First-principles data

PET-OMat-S (machine-learned potential) run on VRu4Ge3 [I4/mmm] finished: Voigt–Reuss–Hill shear modulus = 72.98 GPa, polycrystalline Young's modulus (Hill) = 196.5 GPa, elastic constant C11 = 308.2 GPa, elastic constant C12 = 177.9 GPa, elastic constant C13 = 148.9 GPa, elastic constant C33 = 345.4 GPa
PET-OMat-S (machine-learned potential) run on In4GaAs5 [#82] finished: Voigt–Reuss–Hill shear modulus = 26.95 GPa, polycrystalline Young's modulus (Hill) = 68.60 GPa, elastic constant C11 = 80.27 GPa, elastic constant C12 = 31.82 GPa, elastic constant C13 = 38.54 GPa, elastic constant C33 = 74.71 GPa
PET-OMAD-S (machine-learned potential) run on CsYCdCl6 [#149] finished: Voigt–Reuss–Hill shear modulus = 4.83 GPa, polycrystalline Young's modulus (Hill) = 12.94 GPa, elastic constant C11 = 27.68 GPa, elastic constant C12 = 14.42 GPa, elastic constant C13 = 10.99 GPa, elastic constant C33 = 11.32 GPa
PET-MAD-S 1.6 (machine-learned potential) run on NbSbO5 [#129] finished: Voigt–Reuss–Hill shear modulus = 44.99 GPa, polycrystalline Young's modulus (Hill) = 117.5 GPa, elastic constant C11 = 188.8 GPa, elastic constant C12 = 92.01 GPa, elastic constant C13 = 60.36 GPa, elastic constant C33 = 130.9 GPa
PET-OMAD-S (machine-learned potential) run on La5Ag4Al [#123] finished: Voigt–Reuss–Hill shear modulus = 8.75 GPa, polycrystalline Young's modulus (Hill) = 24.87 GPa, elastic constant C11 = 52.52 GPa, elastic constant C12 = 50.20 GPa, elastic constant C13 = 54.58 GPa, elastic constant C33 = 64.41 GPa
PET-OMat-S (machine-learned potential) run on Zr4HfVN6 [#12] finished: Voigt–Reuss–Hill shear modulus = 83.23 GPa, polycrystalline Young's modulus (Hill) = 209.6 GPa, Voigt-Reuss-Hill Poisson ratio ν_VRH = 0.259, polycrystalline longitudinal elastic wave velocity vl = 5.970 km s⁻¹, S-wave velocity of the polycrystalline material = 3.405 km s⁻¹, θD from elastic constants = 478.2 K
rVV10 run on MoW3Se7Te [P3m1] finished: Voigt–Reuss–Hill shear modulus = 32.42 GPa, polycrystalline Young's modulus (Hill) = 79.87 GPa, elastic constant C11 = 165.3 GPa, elastic constant C12 = 36.87 GPa, elastic constant C13 = 14.04 GPa
PET-OMat-S (machine-learned potential) run on SrAgGa3 [I4mm] finished: Voigt–Reuss–Hill shear modulus = 20.58 GPa, polycrystalline Young's modulus (Hill) = 54.10 GPa, elastic constant C11 = 76.56 GPa, elastic constant C12 = 25.26 GPa, elastic constant C13 = 39.35 GPa, elastic constant C33 = 78.20 GPa
GFN1-xTB (tight binding) run on SnGe4Si7 [#156] finished: Voigt–Reuss–Hill shear modulus = 35.49 GPa, polycrystalline Young's modulus (Hill) = 92.23 GPa, elastic constant C11 = 128.3 GPa, elastic constant C12 = 54.82 GPa, elastic constant C13 = 44.49 GPa, elastic constant C33 = 145.5 GPa
SevenNet-l3i5 (machine-learned potential) run on Ba2PtO2F2 [#139] finished: Voigt–Reuss–Hill shear modulus = 34.97 GPa, polycrystalline Young's modulus (Hill) = 92.04 GPa, elastic constant C11 = 152.9 GPa, elastic constant C12 = 90.72 GPa, elastic constant C13 = 45.00 GPa, elastic constant C33 = 110.2 GPa
PET-OMat-S (machine-learned potential) run on Co7Pd2 [#162] finished: Voigt–Reuss–Hill shear modulus = 85.63 GPa, polycrystalline Young's modulus (Hill) = 218.5 GPa, elastic constant C11 = 297.3 GPa, elastic constant C12 = 108.3 GPa, elastic constant C13 = 79.53 GPa, elastic constant C33 = 331.9 GPa
PET-MAD-S 1.6 (machine-learned potential) run on Pb3MgS4 [#31] finished: Voigt–Reuss–Hill shear modulus = 21.36 GPa, polycrystalline Young's modulus (Hill) = 55.84 GPa, Voigt-Reuss-Hill Poisson ratio ν_VRH = 0.307, polycrystalline longitudinal elastic wave velocity vl = 3.470 km s⁻¹, S-wave velocity of the polycrystalline material = 1.830 km s⁻¹, θD from elastic constants = 207.8 K
PET-OMAD-S+D3(BJ) (machine-learned potential) run on Cu4AlGa3Te8 [#1] finished: Voigt–Reuss–Hill shear modulus = 20.62 GPa, polycrystalline Young's modulus (Hill) = 55.04 GPa, Voigt-Reuss-Hill Poisson ratio ν_VRH = 0.335, polycrystalline longitudinal elastic wave velocity vl = 3.646 km s⁻¹, S-wave velocity of the polycrystalline material = 1.818 km s⁻¹, θD from elastic constants = 207.3 K
DFT-PBEsol run on rutile HfO2 finished: Voigt–Reuss–Hill shear modulus = 106.7 GPa, polycrystalline Young's modulus (Hill) = 277.0 GPa, elastic constant C11 = 284.1 GPa, elastic constant C12 = 201.8 GPa, elastic constant C13 = 157.6 GPa [observed: HfO2 (P21/c): shear modulus 109.2 GPa (powder, sonic resonance at room temperature); HfO2 (monoclinic, P21/c): Young's modulus 240 GPa (298 K)]
SevenNet-0 (machine-learned potential) run on MnNi2Al4 [#166] finished: Voigt–Reuss–Hill shear modulus = 42.21 GPa, polycrystalline Young's modulus (Hill) = 113.5 GPa, elastic constant C11 = 181.9 GPa, elastic constant C12 = 97.33 GPa, elastic constant C13 = 83.05 GPa, elastic constant C33 = 207.5 GPa
PET-OMat-S (machine-learned potential) run on Cu3IrCd8 [#221] finished: Voigt–Reuss–Hill shear modulus = 16.12 GPa, polycrystalline Young's modulus (Hill) = 44.64 GPa, elastic constant C11 = 87.98 GPa, elastic constant C12 = 53.04 GPa, elastic constant C44 = 15.27 GPa, Voigt-Reuss-Hill Poisson ratio ν_VRH = 0.385